## Cs2PuO2F4 in C2/m
TASK results
highest spin moment of any atom: 2.522 μB

## monoclinic SrAg₂IrF₈ in P2/m
HSE results
highest spin moment of any atom: 0.805 μB

## orthorhombic perovskite FeTiO₃
M06-2X results
remark: not the ground state
highest spin moment of any atom: 3.717 μB
experiment: FeTiO3 (R-3): ordered moment 4 μB (for Fe, approximate, neutron diffraction)

## trigonal RbCrVCl₆ in P-31c, under biaxial strain of +1% in the (0001) plane
r²SCANh results
highest spin moment of any atom: 3.049 μB

## orthorhombic BaYb₂NiO₅ in Immm, uniaxial [001] strain of +0.75%
HLE17 results
remark: 4f moments left out
highest spin moment of any atom: 1.574 μB

## Na2SrMnP2O8 in P-3m1
HLE16 results
highest spin moment of any atom: 4.695 μB

## wolframite-type NiMoO₄ in P2/c, external pressure of 5 GPa
PBEsol+U results
highest spin moment of any atom: 1.711 μB
experiment: NiMoO4 (C2/m) at ambient pressure: ordered moment 1.45 μB (for Ni, 1.5 K, neutron powder diffraction)

## monoclinic Y₅Rh₂O₁₂ in C2/m, external pressure of 8 GPa
HSE results
highest spin moment of any atom: 0.816 μB

## orthorhombic Ba₂MnSe₄ in Fmmm, uniaxial [100] strain of -3%
GGA-PBEsol results
remark: not the ground state
highest spin moment of any atom: 2.892 μB
strain-induced change in total energy: 4.578 meV/atom
uniaxial normal stress (compression negative): -1.992 GPa

## tetragonal BaVO₂H in P4/mmm
HSE results
highest spin moment of any atom: 1.791 μB

## hexagonal Y₂Co₆Al₃B in P-6m2
optB88-vdW results
remark: doubtful
highest spin moment of any atom: 0.000 μB

## monoclinic MnTiVSe₄ in Cm, parallel spin alignment
r²SCAN results
highest spin moment of any atom: 4.304 μB